Simulation summary

HSE06+D3 run on rock-salt europium monosulfide finished: ΔHf = -2.47 eV per atom; vs observed: formation enthalpy -2.298 eV/atom (rock-salt, 298 K)
revPBE run on 2H-SnS2 [P-3m1] (remark: it relaxed far from the starting structure) finished: maximum Gamma-point phonon wavenumber with the LO-TO correction = 338 cm-1
PET-OMat (a learned potential that was trained on PBE), at its own relaxed structure and not DFT's run on cubic strontium titanium oxide [Pm-3m] finished: cell volume per atom = 12.3 Å³/atom; vs observed: volume 11.91 Å³/atom (diffraction)
PBE0 run on Nd3Te4 [I-43d] finished: ΔHf = -1.70 eV per atom
optB86b-vdW run on chromic fluoride [R-3c] finished: unit-cell edge length a = 4.899 angstrom, c lattice constant = 13.321 angstrom; vs observed: a = 4.986, c = 13.214 Å (time-of-flight neutron powder diffraction)
revPBE+D3 run on tetragonal cerium dicarbide [I4/mmm] finished: Ce spin magnetic moment ms = 0.00 μB; vs observed: ordered moment 1.74 μB (for Ce, 5 K, neutron powder diffraction)
AM05 run on strontium tetraborate [Pmn21] finished: unit-cell edge length a = 10.742 angstrom, cell parameter along the b axis = 4.432 angstrom, c lattice constant = 4.242 angstrom; vs observed: a = 10.706, b = 4.431, c = 4.237 Å (diffraction, on the paper's own axes)
B3LYP run on BaLa2In2Se7 [Pbam] finished: calculated VBM–CBM gap = 2.01 eV
G₀W₀@PBE run on potassium lead chloride [P21/c], structure relaxed with r2SCAN+rVV10 (remark: it relaxed far from the starting structure) finished: calculated Eg^dir = 5.48 eV; vs observed: band gap 4.79 eV (monoclinic)
optB86b-vdW run on rock-salt lithium chloride finished: cell volume per atom = 16.5 Å³/atom; vs observed: volume 17.00 Å³/atom (diffraction)
PBE0 run on lithium trihydrogen selenite [Pc] finished: calculated Eg^dir = 6.82 eV; vs observed: optical gap 4.9 eV (single crystal, 298 K, approximate value, optical absorption edge)
r2SCAN+rVV10 run on orthorhombic germanium(II) sulfide (remark: of the electrons alone, at long wavelengths) finished: real part of the refractive index = 3.27, double refraction = 0.122; vs observed: refractive index 3.267 (at 589 nm)
mBJ run on T′-phase neodymium copper oxide, cell and ions relaxed in r2SCAN+U (remark: 4f levels left out) finished: calculated VBM–CBM gap = 2.22 eV
revTPSS run on alpha-anhydrous beryllium sulfate finished: ΔHf = -1.79 eV per atom; vs observed: formation enthalpy -288.05 kcal/mol (α, 298 K)
rev-vdW-DF2 run on zinc-blende HgSe [F-43m] finished: transverse optical phonon frequency at the Γ point = 117 cm-1; vs observed: zone-centre TO phonon 130 cm⁻¹ (zinc blende, 298 K, resonance Raman scattering)
HISS run on Tl4CdI6 [P4/mnc], structure relaxed with r2SCAN+rVV10 finished: calculated VBM–CBM gap = 2.77 eV; vs observed: band gap 2.8 eV
BLYP run on samarium orthoniobate [C2/c] finished: high-frequency dielectric constant ε∞ = 4.51
PBE0 run on chromium gallium carbide [P63/mmc] finished: unit-cell edge length a = 2.968 angstrom, c lattice constant = 12.711 angstrom; vs observed: a = 2.898, c = 12.651 Å (Cr2AlC type)
vdW-DF3-opt2 run on cerium hexaboride [Pm-3m] finished: stiffness matrix element C33 = 492 GPa, stiffness matrix element C44 = 78.3 GPa, stiffness matrix element C66 = 78.3 GPa; vs observed: C44 81 GPa (single crystal, 200 K, ultrasonic)
PBE run on farringtonite tribasic magnesium phosphate [P21/c] finished: unit-cell edge length a = 5.121 angstrom, cell parameter along the b axis = 8.345 angstrom, c lattice constant = 8.959 angstrom, lattice angle β = 120.49 degrees; vs observed: a = 5.079 Å (298 K, powder XRD, on the paper's own axes)
rev-vdW-DF2 run on β-Ga2O3 [C2/m] finished: incompressibility = 161 GPa; vs observed: bulk modulus 202 GPa (β)
BEEF-vdW run on RhSn2 [I4/mcm] finished: ΔHf = -0.36 eV per atom
PBE+U run on lithium ferrophosphate [Pnma] finished: high-frequency dielectric constant ε∞ = 3.15
BLYP run on iridarsenite (iridium diarsenide) [P21/c] finished: unit-cell edge length a = 6.265 angstrom, cell parameter along the b axis = 6.251 angstrom, c lattice constant = 6.352 angstrom, lattice angle β = 112.49 degrees; vs observed: a = 6.055, b = 6.072, c = 6.159 Å (powder, on the paper's own axes)